Calculated properties

With PBEsol, we obtain for NbP [Fm3̄m, no. 225] (remark: without LO-TO splitting) a maximum zone-center phonon frequency (no LO-TO splitting) of 303 cm-1. In the lab, NbP (I41md) shows a highest zone-centre phonon of 391 cm⁻¹ (single crystal, Raman at room temperature).
With PBE, we obtain for HT-clinoenstatite MgSiO₃ a theoretical bandgap energy of 4.56 eV. As measured, MgSiO3 (enstatite, Pbca) has a band gap of 8.8 eV (300 K, normal-incidence specular reflectance).
With PBEsol, we obtain for Sr2MnCoO6 [P4/mmm] (-3% uniaxial strain along [110], other dimensions held) a N(E) within ~0.2 eV of EF of 0.615 states/eV per atom, a spin polarization near EF of 4.94 %, a largest single-site spin moment (m_max) of 2.127 Bohr magnetons, a strain-induced change in total energy of 8.711 meV per atom and a uniaxial stress (tension positive) of -8.864 GPa.
Calculations on α-CuGaO₂ with PBEsol (remark: without LO-TO splitting) yield a maximum zone-center phonon frequency (no LO-TO splitting) of 705 cm-1. Experiment gives CuGaO2 (R-3m) a highest zone-centre phonon of 729 cm⁻¹ (rhombohedral delafossite, Raman spectroscopy).
Calculations on Na₂Be₂O₃ [P2₁/c, no. 14] (+3.38% shear strain between [001] and [010]) with r2SCAN yield a strain-induced change in total energy of 2.824 meV per atom and a shearing stress (τ) of 2.998 GPa.
With PBE0@PBE, we obtain for NaO [P6̄2m, no. 189] (-1.6% biaxial strain in the (11-20) plane) a theoretical Eg (direct) of 5.105 eV.
Calculations on Mo₅Ag₂ [Fmmm, no. 69] with EAM (force field) yield a polycrystalline shear modulus in the Voigt-Reuss-Hill approximation of 77.97 GPa, a Hill Young's modulus EH of 205.5 GPa, a Voigt-Reuss-Hill Poisson ratio ν_VRH of 0.318, a longitudinal wave velocity of the polycrystalline aggregate of 5.374 km/s, a polycrystalline shear wave velocity of 2.777 km/s and a θD^el of 364.9 K.
Calculations on Na₄Fe₄PAs₃ [Pmm2, no. 25] with PBEsol yield an atomic volume of 16.7 Å³ per atom.